Simulation summary

crystal & space group & system & experimental value & theory & remark & result \\
\hline
Ti$_{3}$IrSi$_{4}$ & No. 6 & -3% uniaxial strain along [001] & - & PET-OMat-S (machine-learned potential) & - & elastic strain energy 4.680 meV per atom; uniaxial tensile stress (negative in compression) -3.559 GPa \\
MgSnN$_{2}$ & No. 156 & - & - & PET-OMAD-S (machine-learned potential) & - & cell volume per atom 14 Å³ per atom \\
ordered AlAs$_{0.5}$Sb$_{0.5}$ & No. 8 & - & - & PET-OMAD-S (machine-learned potential) & - & cell volume per atom 26 Å³ per atom \\
FePtB2 & Imma & - & - & PET-OMat-S (machine-learned potential) & - & lowest q = 0 optical phonon frequency ν$_{opt}$ (minus sign if imaginary) 23.72 1/cm \\
MgO & Fm-3m & - & volume 9.34 Å³/atom (296 K, diffraction) & rSCAN & - & cell volume per atom 9 Å³ per atom \\
Cd$_{3}$S$_{2}$Se & No. 156 & - & - & PBE0@PBE & - & computed direct band gap 2.402 eV \\
SmS & Fm-3m & -2% uniaxial strain along [110] & unstrained SmS (Fm-3m): density 5.69 g/cm³ & GGA-PBEsol & - & density ρ 6.647 g/cc; nearest-neighbor distance averaged over all atoms 2.831 Å; shortest bond length from Sm to its first coordination sphere 2.831 Å; maximum distance from Sm to its first-shell neighbors 2.845 Å; ⟨ε$_{⊥}$⟩ 0.535 % \\
TaTiCo$_{6}$ & No. 187 & - & - & PET-OMat-S (machine-learned potential) & without LO-TO splitting & highest-frequency Γ mode without LO–TO splitting 270 1/cm \\
YScTa2O8 & P2 & +1.5% biaxial strain in the (010) plane, other dimensions held & - & r²SCAN & - & average in-plane stress (σ$_{xx}$ + σ$_{yy}$)/2 (tensile > 0) 6.166 GPa \\
coesite (SiO$_{2}$) & No. 15 & -1.5% biaxial strain in the (001) plane & unstrained SiO2 (C2/c): volume 11.38 Å³/atom (diffraction) & MACE-MPA-0 (machine-learned potential) & - & cell volume per atom 12 Å³ per atom \\
ordered Sn$_{0.5}$Ge$_{0.5}$ & No. 216 & at 4.5 GPa & - & r²SCAN & - & cell volume per atom 27 Å³ per atom \\
zinc-blende GaN & No. 216 & +2.4% uniaxial strain along [001] & unstrained GaN (P63mc): volume 11.52 Å³/atom (diffraction) & revPBE+D3 & - & cell volume per atom 12 Å³ per atom \\